We ran r2SCAN+D4 on CdAg2Li (space group #225) and found that its calculated band gap is 0.00 eV. When diamond (carbon) is calculated with PBE0@PBE, the calculated largest gap near EF is 5.990 eV and the calculated occupied-unoccupied gap is 5.990 eV. In the lab, it shows a band gap of 5.45 eV (diamond, 298 K). We ran r2SCAN+rVV10 on a neutral Se interstitial in ZrSSe (space group P63mc) (24-atom cell, from the pure elements) (remark: doubtful: it includes the strain energy of another functional's geometry) and found that its energy of formation is 1.01 eV. When L10 NiPt (space group P4/mmm) is calculated with PET-OMat-S (machine-learned potential), the volume per atom is 13.3 Å³ per atom. We ran MACE-MPA-0+D3(BJ) (machine-learned potential) on Hf3Ge3N4O6 (space group Amm2) and found that its Hill-averaged shear modulus GH is 65.47 GPa, its VRH Young's modulus is 171.4 GPa, its frequency of the highest optical mode at Γ in the computed cell is 708.1 cm⁻¹, its VRH Poisson's ratio is 0.309, its longitudinal wave speed cL in a polycrystal is 5.628 km/s and its transverse wave speed cT in a polycrystalline solid is 2.959 km/s. We ran PW91 on MoNbAs2 (space group #11) and found that its N(E) within ~0.2 eV of EF is 0.586 states/eV per atom. When ilmenite cadmium titanate is calculated with LDA, the volume per atom is 11.3 Å³ per atom. In the lab, it shows a volume of 11.85 Å³/atom (diffraction). We ran PBE+D3 on a 2D sheet of hexagonal gallium telluride (space group #194) (thickness 1 layer) and found that its ΔEf is -0.31 eV/atom.